## W2Mn3Au (space group P63/mmc)
MACE-MPA-0 (machine-learned potential) results
elastic constant C44: 67.86 GPa
Poisson's ratio (Hill average): 0.363
longitudinal speed of sound in a polycrystal: 4.991 km/s
transverse speed of sound in a polycrystal: 2.318 km/s
elastic Debye temperature: 323.6 K

## C₈H₁₂ (space group C2/c, #15), P = 4 GPa
rVV10 results
hole mass (harmonic mean over directions): 4.312 m_e

## Ge₃Pd₂Pt₄ (space group Amm2, #38)
r²SCAN results
lattice constant a: 3.604 Å
lattice constant b: 11.64 Å
lattice constant c: 6.590 Å
density: 14.54 g/cm³
mean distance to the nearest neighbour: 2.507 Å
shortest distance from Ge to its first shell of neighbours: 2.443 Å

## Co₃V (space group P6₃/mmc, #194), -3% biaxial strain parallel to (101̄0)
HSE results
density of states within about 0.4 eV of the Fermi level: 0.329 states/eV per atom
energy relative to the unstrained cell: 37.82 meV/atom
mean in-plane stress, positive in tension: -20.38 GPa

## CdSe (cadmium selenide) (space group Fm3̄m, #225), ε_[001] = +0.75%, uniaxial
r²SCAN results
volume: 23.1 Å³ per atom
experiment: unstrained CdSe (P63mc): volume 28.05 Å³/atom (diffraction)

## Ag₂Ir₅ (space group I4/mmm, #139)
GGA-PBEsol results
theoretical band gap: 0.00 eV

## cubic GeTe (space group Fm-3m)
r²SCAN results
volume: 26.7 Å³ per atom
experiment: volume 26.81 Å³/atom (diffraction)

## BaSrY2O5 (space group P-1), +1.5% biaxial strain in the (001) plane
WC results
theoretical band gap: 3.10 eV

## Co₂NiTi (space group P4/mmm, #123), P = 5 GPa
rMS-RPBEl results
net moment: 0.45 μB per atom

## Cu₄NbRu₂Ta (space group Pmm2, #25)
GGA-PBEsol results
density of states within about 0.2 eV of the Fermi level: 0.670 states/eV per atom

## Ni₂RuSi₄V₂ (space group P3m1, #156)
SCAN+rVV10 results
net moment: 0.17 μB per atom

## C₁₀H₁₂N₂O₈S₂ (space group P1̄, #2), P = 1 GPa
r2SCANh results
theoretical band gap: 4.86 eV